First-principles data

1. ordered BaZr0.5Ti0.5O3 [P4/mmm], under an applied pressure of 12 GPa: HSE03 computed band gap 3.72 eV; vs measured: BaZr0.5Ti0.5O3 (alloy, Pm-3m) at ambient pressure: band gap 3.3 eV (diffuse reflectance)
2. SnTiBa2O6 [P4/mmm], (001) plane strained biaxially by -0.75%: LDA computed band gap 2.48 eV
3. cubic SnCaO3: HSE06@PBE computed band gap 3.94 eV; vs measured: SnCaO3 (Pnma): band gap 4.4 eV (powder, diffuse reflectance)
4. ScBN2 [R3m]: WC computed band gap 2.47 eV
5. ordered InTe0.25Se0.5S0.25 [Cm]: revPBE computed band gap 0.32 eV
6. Ru2Si [Pnma], (100) plane strained biaxially by -1%: PBEsol computed band gap 0.00 eV
7. Hg2CdSe3 [Imm2]: B3LYP computed band gap 0.35 eV
8. ordered ScIn0.5Ga0.5O3 [R3], (0001) plane strained biaxially by +1%: PBE computed band gap 3.01 eV
9. InS, sheet, +1.6% biaxial strain in its plane: HSE06 computed band gap 2.63 eV
10. Ni3PdSi4 [Pm], (001) plane strained biaxially by -0.75%: PBE computed band gap 0.00 eV
11. ZnO [R-3m]: HSE06@PBE computed band gap 2.77 eV; vs measured: ZnO (wurtzite, P63mc): band gap 3.37 eV (bulk)
12. w-BN: non-SCC DFTB (tight binding) computed band gap 8.85 eV; vs measured: BN (hexagonal, P63/mmc): band gap 5.8 eV (298 K)
13. ordered Hf0.25Zr0.75Se2 [I-42m]: PBEsol computed band gap 0.50 eV
14. anatase TiO2, +3% (001) biaxial strain, out-of-plane dimension fixed: GW (G0W0 from PBEsol) computed band gap 3.44 eV; vs measured: unstrained TiO2 (anatase, I41/amd): band gap 3.2 eV (bulk)
15. ordered Hf0.5Zr0.5N [P-3m1], P-3m1 chemical order, 12% hetero-pairs: PBEsol computed band gap 0.00 eV
16. Ti3VO8 [Cm], -3% biaxial strain in the (001) plane: PBEsol computed band gap 0.17 eV
17. AlB3Sb4 [P-43m], +4.5% shear strain between [001] and [110]: revTPSS computed band gap 0.00 eV
18. ordered Sn0.5Ge0.5Te [Cm]: HSE06 computed band gap 0.68 eV
19. Mn2Sr3O8 [R-3m], in the unit cell of Ba3Mn2O8: SCAN computed band gap 1.85 eV
20. C [Fd-3m], +3% biaxial strain in the (001) plane: LDA computed band gap 3.24 eV; vs measured: unstrained C (diamond, Fd-3m): band gap 5.4 eV (298 K)
21. Sn2Si3C4Ge [P3m1], -2.25% biaxial strain in the (0001) plane, other dimensions held: rev-vdW-DF2 computed band gap 0.00 eV
22. tetragonal FeBiO3, under an applied pressure of 3 GPa: HSE06 computed band gap 3.40 eV
23. ordered Si0.5Ge0.5O2 [P21/c]: HSEsol computed band gap 4.56 eV
24. ordered LiAl0.25Ga0.75O2 [P1], (001) plane strained biaxially by +1.2%: SCAN computed band gap 4.24 eV
25. fcc Sn, uniaxially strained by +1.2% along [111]: RPBE+SOC computed band gap 0.00 eV; vs measured: unstrained Sn (α (gray tin)): band gap 0.0 eV
26. In3AsSb2 [Imm2]: r2SCAN computed band gap 0.00 eV
27. PbTiBa2O6 [P4/mmm]: HSE06 computed band gap 1.95 eV
28. TaSc3O7 [C2221]: HSE06 computed band gap 4.97 eV
29. NbAs2 [C2/m], started as C2: PBEsol computed band gap 0.00 eV; vs measured: band gap 0 eV (a metal, no gap)
30. AlB2N3 [Fmm2], at 1 GPa: PBE0@PBE computed band gap 4.68 eV
31. ordered Ga0.875Al0.125Sb [Pmm2], (001) plane strained biaxially by -1.6%: LDA computed band gap 0.29 eV
32. sperrylite (PtAs2): PBEsol computed band gap 0.21 eV; vs measured: band gap 0.5 eV (ceramic, thermal gap, approximate, resistivity vs temperature)